DFT results

With TPSSh, we obtain for SnCa₆O₈ (space group Fm-3m) a calculated band gap Eg of 4.5 eV.
Calculations on Mg₂Ag₂Sr₃P₄ (space group P-3m1) (-2% biaxial strain parallel to (10-10)) with TASK yield a calculated Eg (direct) of 1.541 eV.
Calculations on CsK2InCl6 (space group R3) (+2% biaxial strain in the (0001) plane) with PBEsol yield a softest optical mode frequency at q = 0 (negative if unstable) of 40.48 cm-1, an orientationally averaged electronic relative permittivity εr,∞ of 2.551, a static refractive index n(0) averaged over directions of 1.597 and a birefringence Δn (ne − no) of -0.010.
With PBEsol, we obtain for AlMo₂TiN₄ (space group P3m1) a formation enthalpy of -0.9 eV atom⁻¹.
With HSE06, we obtain for BaPdZn2 (space group R-3m) (on the lattice of BaCuZn2) a near-Fermi-level density of states (DOS, window half-width ≈ 0.2 eV) of 0.540 states/eV per atom and an average vF of 5.644 10⁵ m/s.
With HSE06, we obtain for ZrMoTiTe6 (space group R3) (remark: doubtful: it includes the strain energy of another functional's geometry) a formation enthalpy of -0.7 eV atom⁻¹.
Calculations on Zn₅CdS₄Se₂ (space group P3m1) (shear strain of +3.38% between the [11-20] and [1-100] directions) with PET-MAD-S 1.6 (machine-learned potential) yield a strain energy of 2.083 meV per atom and a stress in shear of 0.933 GPa.
With BEEF-vdW, we obtain for Ga₂ZnRh₃ (space group P4/mmm) a near-Fermi-level density of states (DOS, window half-width ≈ 0.4 eV) of 0.260 states/eV per atom.
Calculations on RbAcSeTe (space group R3m) with r2SCAN yield a calculated Eg (direct) of 2.734 eV.
Calculations on AlIn₃PN₃ (space group P3m1) with optB86b-vdW (remark: doubtful: it includes the strain energy of another functional's geometry) yield a formation enthalpy of -0.2 eV atom⁻¹.
With r2SCAN+D3(BJ), we obtain for K₂PF₅ (space group I4mm) (remark: doubtful) a mh* (harmonic average over directions) of 4.366 m0.
With PET-OMat-S (machine-learned potential), we obtain for Ga₃Ag₂Ba (space group P6/mmm) a C44 of 29.34 GPa, a Poisson's ratio νH in the Hill approximation of 0.314, a longitudinal sound velocity vl (polycrystalline) of 3.488 km/s, a transverse sound velocity vt of the polycrystalline aggregate of 1.816 km/s and a Debye temperature from elastic wave velocities of 215.1 K.
With PET-OMat-S (machine-learned potential), we obtain for Ni₂CrIn₃O₆ (space group C2/m) a bulk modulus K of 115 GPa.
With PBEsol, we obtain for Mg₂NaCsAs₂ (space group P4mm) a Debye temperature from elastic wave velocities of 200.9 K.
Calculations on TlScTe2 (space group R3m) with BLYP yield an electron band mass of 0.59 m0.
With PET-OMat-S (machine-learned potential), we obtain for AlGa₂MgLa (space group I-4m2) a V/N of 22 Å^3/atom.
With evGW0@PBEsol, we obtain for NaYF4 (space group P4/mmm) a calculated band gap Eg of 11.0 eV.
With PET-MAD-S 1.6 (machine-learned potential), we obtain for Ir₆TiHf (space group Fm-3m) a V/N of 15 Å^3/atom.
With PBEsol, we obtain for IrRuSc₂ (space group P4/mmm) a bulk modulus K of 172 GPa.
With rVV10, we obtain for HgAt₂ (space group P4₂/nmc) a V/N of 44 Å^3/atom.
Calculations on InAlRaTe₄ (space group I222) (+2.4% [100] uniaxial strain) with PBEsol (remark: without LO-TO splitting) yield a highest phonon wavenumber at q = 0 (without LO–TO splitting) of 299 cm-1.
With HSE06+BSE, we obtain for scheelite-type MoBaO₄ an electron–hole binding energy of the lowest direct excitonic state of 2.031 eV, an energy of the first bright exciton of 3.871 eV and a refractive index at 589 nm including excitonic effects of 1.950.
In experiments on ZnYPO (R-3m), a = 3.883 Å. Calculations on ZnYPO (space group R-3m) with HSE06 yield a lattice parameter a of 3.883 Å, a c of 30.30 Å, a theoretical density of 5.070 g cm⁻³, an average nearest-neighbor distance of 2.302 Å, a shortest bond length from P to its first coordination sphere of 2.368 Å and a longest P–neighbour distance in the first coordination sphere of 2.565 Å.
With PBEsol, we obtain for BaSbAsO₆ (space group P312) (remark: without LO-TO splitting) a highest phonon wavenumber at q = 0 (without LO–TO splitting) of 677 cm-1.
Calculations on ε1-Cu3Ge (space group Pmmn) (+0.75% biaxial strain in the (001) plane) with r2SCAN yield a softest optical mode frequency at q = 0 (negative if unstable) of 105.3 cm-1.
Calculations on MoGeSi (space group Cmmm) with r2SCAN+SOC yield a V/N of 14 Å^3/atom.
Calculations on MoGaO₄F (space group P4/nmm) (pressurized to 8 GPa) with GW (G₀W₀@HSE06) yield a calculated Eg (direct) of 6.149 eV.
With PBEsol, we obtain for LaBa₂AsO₆ (space group C2/m) a bulk modulus K of 139 GPa.
Calculations on TiW2O8 (space group P-3m1) (on the lattice of HfW2O8) with vdW-DF-C09 yield a calculated band gap Eg of 2.4 eV.
Calculations on AlAgTe₂ (space group Pmn2₁) (-0.8% biaxial strain parallel to (100)) with SCAN+rVV10 yield a strain energy of 1.268 meV per atom and a ⟨σ∥⟩ (tension positive) of -0.570 GPa.
Calculations on NbMg₄O₅ (space group I4/m) with HSE06 yield a V/N of 10 Å^3/atom.
With r2SCAN, we obtain for AuBa (space group P6₃/mmc) (remark: doubtful) a 300 K lattice-scattering resistivity in the basal plane of 47.61 micro-ohm cm, an electron-phonon coupling constant λ of 0.353 and an electron mean free path at 300 K of 7.684 nm.